Calculated properties

formula & symmetry & case & experiment & method & remark & net magnetic moment [μB per atom] \\
\hline
spinel nickel indium sulfide & - & uniaxial strain ∥ [111]: -2.25%, transverse dimensions constant & - & DFT (PBEsol) & - & 0.15 \\
TaMnB4 & R3m & +2% biaxial strain in the (0001) plane & - & r2SCAN meta-GGA & - & 0.34 \\
Pt2Pd2GeNi & Pmmm, no. 47 & in the unit cell of Pt2Pd2GeSi & - & DFT-LDA & - & 0.22 \\
BiVS4 & P-6m2 & +2.4% uniaxial strain along [1-100] & - & DFT (PBE) & - & 0.11 \\
Zr3V2Si3 & Cmcm, no. 63 & - & - & DFT (PBE) & - & 0.00 \\
Ni5Au2 & C2/m & -3% biaxial strain in the (001) plane, other dimensions held & - & DFT (PBE) & - & 0.36 \\
lithium iridate (Li2IrO3) & C2/m, no. 12 & uniaxial strain ∥ [001]: +3%, transverse dimensions constant & - & DFT (PBEsol) & - & 0.17 \\
Mn2AsCl & Cm & on the lattice of Mn2PCl & - & DFT (PBEsol) & - & 0.00 \\
Ba2BiVO6 & P4/mmm, no. 123 & - & - & DFT-LDA & - & 0.00 \\
RhCo & R-3m, no. 166 & - & - & DFT (PBEsol) & doubtful & 1.04 \\
MnAuNiIn & F-43m, no. 216 & under +1.12% shear between [110] and [001] & - & DFT (PBEsol) & - & 1.00 \\
Pt3Ni & Pm-3m, no. 221 & in the unit cell of Fe3Ni & - & DFT (PBE) & - & 0.14 \\
Fe3Si & Fm-3m & - & saturation moment per atom 1.2 μB (saturation magnetization) & r2SCAN meta-GGA & - & 1.57 \\
Mn3S2Se & I-4m2, no. 119 & (001) biaxial strain, ε_∥ = -3.6%, ε_⊥ = 0 & - & DFT (PBE) & not the ground state & 2.39 \\
Ag2NiCr3O8 & R-3m, no. 166 & - & - & PBE+U & - & 0.57 \\
dinickel germanide (Ni2Ge) & P6_3/mmc, no. 194 & in the unit cell of Ni2Si & - & revPBE & - & 0.00 \\
Ti2CrN3 & Immm & +1.5% shear strain between [100] and [010] & - & DFT (PBE) & - & 0.33 \\
K4CuCrS4 & I222, no. 23 & (001) biaxial strain, ε_∥ = +2%, ε_⊥ = 0 & - & DFT-LDA & - & 0.30 \\
MnCoPdNi & Pmmm, no. 47 & biaxially strained by +1% in the (001) plane & - & DFT (PBEsol) & - & 1.41 \\
CdFeO2 & Pmmm & - & - & rSCAN & - & 0.00 \\
FePtPdNi & Pmmm & - & - & DFT (PBE) & - & 1.19 \\
manganese aluminum boride MAB phase & Cmmm, no. 65 & - & - & r2SCAN meta-GGA & - & 0.18 \\
FeReO4 & C2/m & - & - & r2SCAN meta-GGA & - & 0.67 \\
Rb2LiVO4 & Cmc2_1, no. 36 & - & - & PBE+U & - & 0.00 \\
B1 iron(II) oxide & - & uniaxial strain ∥ [111]: +4.5%, transverse dimensions constant & - & DFT-LDA & - & 1.99 \\
TiFeO3 & R3c, no. 161 & biaxially strained by +1.5% in the (0001) plane & - & DFT-LDA & - & 0.80 \\
C1b MnAuSb & - & - & - & DFT (PBE) & not the ground state & 1.55 \\
CaGd2Au7Si4 & Pnnm, no. 58 & - & - & PBE+U & - & 0.00 \\
Na3V2FeO6 & C2/m, no. 12 & - & - & r2SCAN meta-GGA & - & 0.00 \\
NaV11O17 & Cm, no. 8 & - & - & PBE+U & - & 0.07 \\
PdCo5Al6 & C2/m, no. 12 & - & - & DFT (PBEsol) & - & 0.08 \\
Fe2Ni & Fm-3m, no. 225 & - & - & r2SCAN meta-GGA & - & 2.28 \\